{"compound": "Zr3HfO8", "space_group": "Pmm2", "system": "+1% uniaxial strain along [001]", "method": "HSE06@PBE", "computed energy band gap [eV]": 6.21}
{"compound": "stishovite (O2Si)", "space_group": "P42/mnm", "system": "under 2.5 GPa", "method": "DFT (PBEsol)", "volume per atom [A^3/atom]": 7.8, "experiment": "O2Si (P42/mnm) at ambient pressure: volume 7.75 Å³/atom (diffraction)"}
{"compound": "diamond cubic Sn", "method": "r2SCAN+rVV10", "volume per atom [A^3/atom]": 34.9, "experiment": "volume 34.19 Å³/atom (diffraction)"}
{"compound": "GeSi5", "space_group": "P2/m", "system": "under 3 GPa", "method": "DFT (PBEsol)", "remark": "without LO-TO splitting", "highest optical phonon frequency at Γ [cm⁻¹]": 519}
{"compound": "ReSSe", "space_group": "P-6m2", "system": "on the lattice of WSSe", "method": "DFT-LDA", "average DOS within approximately ±0.2 eV of the Fermi level [states/eV per atom]": 0.900, "highest spin magnetic moment among all atomic sites [Bohr magnetons]": 0.000}
{"compound": "In5PS4Cl2", "space_group": "Amm2", "method": "revPBE", "computed energy band gap [eV]": 1.05}
{"compound": "BaCaO6Ti2", "space_group": "P4/mmm", "system": "-2% strain applied along the [001] axis", "method": "rigid-ion Morse (force field)", "strain energy [meV atom⁻¹]": 2.712, "longitudinal stress in uniaxial tension (+) or compression (−) [GPa]": -3.691}
{"compound": "GaGe2S5Sb", "space_group": "P3m1", "method": "DFT-LDA", "frequency of the lowest Γ-point optical mode (negative values denote imaginary frequencies) [cm⁻¹]": -46.88}